DFT results

Task: estimate the GGA-PBEsol result for HfZr2Ni3Al3 (space group Amm2).
Answer: average DOS within approximately ±0.2 eV of the Fermi level 0.467 states/eV per atom

Task: estimate the GGA-PBE result for LuAl₂ (space group Fd3̄m, No. 227) (with the lattice vectors of YAl₂).
Answer: mean nearest-neighbour distance 2.944 Å and average distance from the Lu site to its 16 nearest neighbors 3.301 Å

Q: What does GFN1-xTB (tight binding) give for WZrS4 (space group P-6m2) (+1.5% biaxial strain in the (0001) plane) (remark: doubtful: it relaxed to a cell whose proportions differ from the given one's by over 8%)?
A: The average DOS within approximately ±0.2 eV of the Fermi level is 0.199 states/eV per atom, the E_strain is 5.003 meV per atom and the average of the two in-plane principal stresses (tension taken as positive) is 2.753 GPa.

As measured, unstrained BaFBr (P4/nmm) has a refractive index of 1.738 (powder, at 589 nm, in the basal plane, grain immersion in white light).
Task: estimate the GGA-PBEsol result for matlockite-type BaFBr (uniaxially strained by +1.2% along [110]).
Answer: lowest q = 0 optical phonon frequency ν_opt (minus sign if imaginary) 73.28 cm⁻¹, ε∞ (isotropic average) 3.369 and zero-frequency electronic refractive index (directional average) 1.835

Q: What does GGA-PBE give for HfNb₂VO₈ (space group Cmmm, No. 65) (uniaxially strained by +1.6% along [001])?
A: The computed energy band gap is 0.00 eV.

Measurements on SbNbO4 (stibiocolumbite, Pna21) find a refractive index of 2.42 (at 589 nm, least principal value).
Task: estimate the r²SCAN result for SbNbO₄ (space group P2₁/c, No. 14).
Answer: lowest q = 0 optical phonon frequency ν_opt (minus sign if imaginary) 47.40 cm⁻¹, ε∞ (isotropic average) 5.222 and zero-frequency electronic refractive index (directional average) 2.285

Task: estimate the r²SCAN result for RuCo2NiSi8 (space group Pmmm) (+0.75% biaxial strain in the (001) plane).
Answer: a-axis lattice constant 3.781 Å, cell parameter along the b axis 5.606 Å, unit cell dimension c 7.506 Å, density 5.242 g/cm3, mean nearest-neighbour distance 2.318 Å and d_min(Ru–first shell) 2.424 Å

Task: estimate the GGA-PBE result for LiBiI₄ (space group Imma, No. 74) (under biaxial strain of +1% in the (001) plane).
Answer: electron band mass 0.41 mₑ

Task: estimate the GGA-PBE result for PbSi₂C₂Sn (space group Imm2, No. 44).
Answer: density 5.976 g/cm3, mean nearest-neighbour distance 2.097 Å, a-axis lattice constant 3.126 Å, cell parameter along the b axis 3.276 Å, unit cell dimension c 22.04 Å and average distance from the Pb site to its 2 nearest neighbors 2.912 Å

Task: estimate the r²SCAN result for In₂GeSiO₇ (space group C2/m, No. 12) (C2/m ordering, 100% unlike pairs) (remark: doubtful).
Answer: hole effective mass mh* harmonically averaged over directions 3.526 mₑ

Q: What does GGA-PBE give for normal spinel CoGa₂O₄ (uniaxially strained by +1% along [110])?
A: The maximum site-projected spin moment is 2.540 Bohr magnetons, the E_strain is 0.614 meV per atom and the uniaxial stress (tension positive) is 1.963 GPa.

Q: What does PET-MAD-S 1.6 (machine-learned potential) give for TiW (space group Cmmm, No. 65) (remark: without LO-TO splitting)?
A: The top zone-centre optical mode is 226 cm⁻¹.

Task: estimate the EAM (force field) result for Fe₂W Laves phase ([0001], [11̄00] shear strain component = +3.6%).
Answer: E_strain 4.674 meV per atom and shearing stress 3.263 GPa

Task: estimate the GGA-PBEsol result for ordered Zr₀.₅Ti₀.₅O₂ (space group P2/c, No. 13) (under biaxial strain of -1.2% in the (001) plane).
Answer: E_strain 3.080 meV per atom and average of the two in-plane principal stresses (tension taken as positive) -3.088 GPa

Q: What does GGA-PBE give for CoCrGe₂ (space group P2₁, No. 4) (uniaxial strain ∥ [001]: -3%, transverse dimensions constant)?
A: The mean nearest-neighbour distance is 2.380 Å, the d_min(Co–first shell) is 2.357 Å and the longest center-to-vertex distance in the Co coordination polyhedron is 2.954 Å.

Q: What does LDA give for Mn₆InZnN₂ (space group P4/mmm, No. 123) (with the lattice vectors of Mn₆AgZnN₂) (remark: doubtful)?
A: The total magnetic moment per atom is 0.60 μ_B/atom.

Q: What does GGA-PBEsol give for gamma-Si₃N₄ (under biaxial strain of -1.6% in the (001) plane)?
A: The average of the two in-plane principal stresses (tension taken as positive) is -10.17 GPa.

Measurements on TiHfO4 (orthorhombic, Pbcn) find an optical gap of 3.42 eV (film, annealed, indirect allowed transition, XPS Hf:Ti 0.38:0.62, optical absorption).
Task: estimate the GW (G₀W₀@PBE) result for TiHfO4 (space group Cmmm).
Answer: computed energy band gap 3.78 eV

Q: What does GW (G₀W₀@PBE) give for ordered Hf₀.₅Zr₀.₅O₂ (space group Pmmn, No. 59)?
A: The computed energy band gap is 5.85 eV.

Task: estimate the GGA-PBE result for ScAlO₃ (space group R3m, No. 160).
Answer: electron band mass 1.61 mₑ

In the lab, unstrained Tl3AsS3 (R3m) shows a volume of 26.41 Å³/atom (diffraction).
Task: estimate the GGA-PBEsol result for Tl₃AsS₃ (space group R3m, No. 160) (under biaxial strain of -2% in the (112̄0) plane).
Answer: V/N 25.4 A^3/atom

Experiment gives unstrained BeSe (F-43m) an electronic permittivity of 6.1.
Q: What does GGA-PBEsol give for B3 BeSe (uniaxially strained by +2% along [110])?
A: The lowest q = 0 optical phonon frequency ν_opt (minus sign if imaginary) is 492.7 cm⁻¹, the ε∞ (isotropic average) is 6.112 and the zero-frequency electronic refractive index (directional average) is 2.472.

Task: estimate the r²SCAN result for Ca₃VO₄F (space group I4/mcm, No. 140).
Answer: total magnetic moment per atom 0.22 μ_B/atom

Task: estimate the GGA-PBE result for ordered PbS₀.₂₅Se₀.₂₅Te₀.₅ (space group C2/m, No. 12).
Answer: ΔEf -0.47 eV per atom

Task: estimate the HSE06@PBE result for Mg2SSe (space group P3m1).
Answer: computed smallest direct gap 3.677 eV

Task: estimate the LDA result for In3ScAl2N6 (space group P31m).
Answer: V/N 13.1 A^3/atom

Q: What does GGA-PBEsol give for Mn6SnGeC2 (space group P4/mmm) (-4.5% biaxial strain in the (001) plane, other dimensions held)?
A: The mean nearest-neighbour distance is 1.980 Å, the d_min(Mn–first shell) is 1.814 Å and the longest center-to-vertex distance in the Mn coordination polyhedron is 1.904 Å.

Q: What does GGA-PBEsol give for Zr2TaNbSi4 (space group P2/m)?
A: The V/N is 17.7 A^3/atom.

Task: estimate the GGA-PBE result for PtPdGeSi (space group Pmn2₁, No. 31).
Answer: a-axis lattice constant 3.610 Å, cell parameter along the b axis 5.742 Å, unit cell dimension c 6.155 Å, density 10.47 g/cm3, mean nearest-neighbour distance 2.492 Å and d_min(Si–first shell) 2.440 Å

Q: What does GGA-PBEsol give for Ta₂NbW₂C₅ (space group R3̄m, No. 166) (P = 2.5 GPa)?
A: The a-axis lattice constant is 3.105 Å, the unit cell dimension c is 38.08 Å, the density is 13.83 g/cm3, the mean nearest-neighbour distance is 2.183 Å, the d_min(Nb–first shell) is 2.222 Å and the longest center-to-vertex distance in the Nb coordination polyhedron is 2.222 Å.

Task: estimate the r²SCAN result for RbScCuN₂ (space group P4̄m2, No. 115).
Answer: total magnetic moment per atom 0.19 μ_B/atom

Task: estimate the PW91 result for ordered InGa₀.₅Al₀.₅O₃ (space group P6̄m2, No. 187) ([0001], [112̄0] shear strain component = +3%).
Answer: computed energy band gap 1.43 eV